We ran PET-OMat-S (machine-learned potential) on SrEu4Ag5 in P4/mmm and found that its isotropic shear modulus μ (Hill approximation) is 14.11 GPa, its VRH Young's modulus is 37.21 GPa, its C11 is 47.55 GPa, its C12 is 27.42 GPa, its C13 is 27.61 GPa and its C33 is 47.05 GPa. When Sc2TiO5 in Cmcm (+0.8% biaxial strain in the (001) plane) is calculated with r²SCAN, the unit-cell parameter a is 3.916 Å, the length of lattice vector b is 10.36 Å, the cell parameter along the c axis is 10.03 Å, the crystal density is 3.554 g/cc, the mean nearest-neighbour distance is 1.985 Å and the shortest center-to-vertex distance in the Sc coordination polyhedron is 2.056 Å. When BaPb5O6 in C2/m is calculated with r²SCAN, the formation enthalpy is -1.39 eV per atom. We ran v2-sregTM on Rh5Ni2 in I4/mmm and found that its N(E) within ~0.2 eV of EF is 1.455 states/eV per atom, its spin polarization near EF is -14.24 % and its maximum spin magnetic moment on a single atom is 0.568 Bohr magnetons. When C7H4Br2O in P21/m (+1.5% equibiaxial strain in (010)) is calculated with HSE06+D3, the unit-cell parameter a is 4.149 Å, the length of lattice vector b is 14.76 Å, the cell parameter along the c axis is 6.235 Å, the crystal density is 2.297 g/cc, the mean nearest-neighbour distance is 1.259 Å and the shortest center-to-vertex distance in the H coordination polyhedron is 1.084 Å. When InMnGaCl6 in P312 (AFM, alternating (10-10) planes) is calculated with GGA-PBEsol, the maximum spin magnetic moment on a single atom is 4.275 Bohr magnetons and the energy referenced to the solution from a ferromagnetic initial guess is -2.74 meV per Mn atom. We ran HSE on Zn3Al2S5Se in R3 (+3% biaxial strain in the (0001) plane, other dimensions held) and found that its computed band gap Eg is 3.10 eV. We ran LAK on Sr2Y2O4IBr in P4mm (remark: doubtful: it includes the strain energy of another functional's geometry) and found that its formation enthalpy is -3.13 eV per atom. When magnesium aluminate spinel in Fd-3m is calculated with rigid-ion Morse (force field), the volume per atom is 9.4 Å³/atom. As measured, it has a volume of 9.42 Å³/atom (diffraction). We ran optPBE-vdW on C6H4ClN3 in P-1 (at 1.5 gigapascals) (remark: doubtful) and found that its orientationally averaged effective hole mass (harmonic average) is 3.749 m₀. When La2AlLuO6 in Pm is calculated with GGA-PBEsol, the crystal density is 5.883 g/cc, the mean nearest-neighbour distance is 2.019 Å, the unit-cell parameter a is 5.847 Å, the length of lattice vector b is 3.843 Å, the cell parameter along the c axis is 7.726 Å and the ∠(a, c) of the conventional cell is 110.6 deg. We ran r²SCAN on In2MnHf2S6 in C2/m and found that its maximum spin magnetic moment on a single atom is 4.318 Bohr magnetons. When zinc polonide (ZnPo) in P63mc (+3% equibiaxial strain in (0001)) is calculated with LDA, the volume per atom is 31.5 Å³/atom. As measured, unstrained ZnPo (F-43m) has a volume of 31.39 Å³/atom (diffraction). We ran LDA on FeNi2Au in R-3m and found that its N(E) within ~0.2 eV of EF is 0.979 states/eV per atom, its Fermi velocity averaged over the Fermi surface is 3.364 10⁵ m/s, its spin polarization near EF is -65.55 % and its maximum spin magnetic moment on a single atom is 2.777 Bohr magnetons. We ran GGA-PBEsol on PbGeAs2O8 in C2/m and found that its volume per atom is 13.4 Å³/atom. When NdNiAl2 in Cmcm is calculated with GGA-PBEsol, the unit-cell parameter a is 4.072 Å, the length of lattice vector b is 10.36 Å, the cell parameter along the c axis is 6.911 Å, the crystal density is 5.851 g/cc, the mean nearest-neighbour distance is 2.515 Å and the shortest center-to-vertex distance in the Al coordination polyhedron is 2.432 Å.